Calculated properties

| Formula | Symmetry | Case | Method | Calculated bandgap [eV] | expt. |
|---|---|---|---|---|---|
| CaAl2HfO6 | Pmma | Pmma order with 33% unlike pairs | HSE06@PBE | 5.13 | - |
| Zn₂CdGa₂GeO₈ | No. 8 | -1.5% axial strain in the [010] direction | HSE06@PBE | 2.21 | - |
| Pb2HfZrO6 | I4mm | - | HSE06@PBE | 3.22 | - |
| WMo₃Se₃S₃Te₂ | No. 6 | under biaxial strain of +3% in the (001) plane | LAK | 0.17 | - |
| TiMoIr3Co3 | P-4m2 | +2% biaxial strain in the (001) plane | PBE | 0.00 | - |
| monoclinic hafnia | - | - | HSE06@PBE | 5.92 | band gap 6.0 eV (monoclinic, approximate) |
| Ga₃In₂P₅ | No. 160 | - | HSE03 | 1.32 | Ga0.6In0.4P (alloy, F-43m): optical gap 1.85 eV (continuous film 3-3.5 nm thick on GaP(111), made by In ion implantation and annealing, optical absorption edge extrapolation) |
| HfSiO₄ (hafnium orthosilicate) | No. 113 | - | LDA | 3.05 | HfSiO4 (amorphous): band gap 6.0 eV |
| V4Co4N | Imm2 | -3% uniaxial strain along [010], other dimensions held | PBEsol | 0.00 | - |
| SrAgSF | P4/nmm | - | LAK | 2.03 | - |
| InCuO | No. 67 | P = 15 GPa | LAK | 0.00 | - |
| Ag₂Cu₂Al | No. 71 | under biaxial strain of +2.4% in the (100) plane | PBE | 0.00 | - |
| NbMoN₂ | No. 194 | +2.4% axial strain in the [0001] direction | vdW-DF-cx | 0.00 | - |
| wurtzite zinc telluride | No. 186 | - | PBE | 1.41 | ZnTe (P63mc): band gap 2.3 eV (nanostructure, micro-photoluminescence of single nanowires at room temperature) |
| ZrO₂ (zirconium dioxide) | No. 137 | -0.8% axial strain in the [100] direction | GW (G0W0@LDA) | 5.76 | unstrained ZrO2 (tetragonal, P42/nmc): band gap 5.8 eV |
| PbGeO₂ | No. 8 | P = 2 GPa | PBE0@PBE | 2.77 | - |